First-principles data

## C2Sc2V (C2/c)
hybrid DFT (HSE06) results
computed band gap: 0.00 eV

## Ge2SSe (Pmc2_1)
r2SCAN+rVV10 results
computed band gap: 1.24 eV
experiment: Ge2SSe (alloy, Pnma): band gap = 1.28 eV (optical absorption)

## OScTi (P4/nmm)
vdW-DF3-opt2 results
computed band gap: 0.00 eV

## V3WSi2C2 (P3m1), on the lattice of V3WAl2C2
optB88-vdW results
computed band gap: 0.00 eV

## Ca2Al2S5 (Ima2)
hybrid DFT (HSE06) results
computed band gap: 2.20 eV

## In3NaP2Te2 (P-4m2)
r2SCAN+rVV10 results
computed band gap: 0.75 eV

## CaP2Ta (R-3m)
hybrid DFT (HSE06) results
computed band gap: 0.00 eV

## Ni2Al3In (Pn-3m)
HISS results
computed band gap: 0.00 eV

## Cu2CdSiSeTe3 (Cm)
GW (G0W0 from HSE06) results
computed band gap: 1.23 eV

## GaMg2Si (Amm2), -0.75% axial strain in the [100] direction
hybrid DFT (HSE06) results
computed band gap: 0.00 eV

## CuSe3SrY (P2_1/m), with the lattice vectors of SrCuBiSe3
revPBE0 results
computed band gap: 2.33 eV

## GeMg2O6Si (C2/m)
DFT (r2SCAN) results
computed band gap: 4.52 eV